Computed values

formula, space group, functional, remark, maximum zone-center phonon frequency (no LO-TO splitting) [cm^-1], measured
MgZr2Mo, P4/mmm, PET-MAD-S 1.6 (machine-learned potential), without LO-TO splitting, 227, -
ScB4N5, "Imm2, orthorhombic", PBEsol, without LO-TO splitting, 1129, -
Co4Pt3Fe4Mn, "Pmmm, orthorhombic", MACE-MPA-0 (machine-learned potential), without LO-TO splitting, 234, -
Sr4PBiO, "I4mm, tetragonal", MACE-MPA-0+D3(BJ) (machine-learned potential), without LO-TO splitting, 302, -
ordered In0.5Ga0.5P, "P3m1, trigonal", PET-OMat-S (machine-learned potential), without LO-TO splitting, 341, "In0.5Ga0.5P (alloy, F-43m): highest zone-centre phonon = 372 cm⁻¹ (infrared transmission)"
Ru3Mo2Co, "P-6m2, hexagonal", SevenNet-0 (machine-learned potential), without LO-TO splitting, 324, -
LiCaLuF6, P3, PET-MAD-S 1.6 (machine-learned potential), without LO-TO splitting, 448, -
HfSn4S8Se2, C2/m, PET-OMat-S+D3(BJ) (machine-learned potential), without LO-TO splitting, 325, -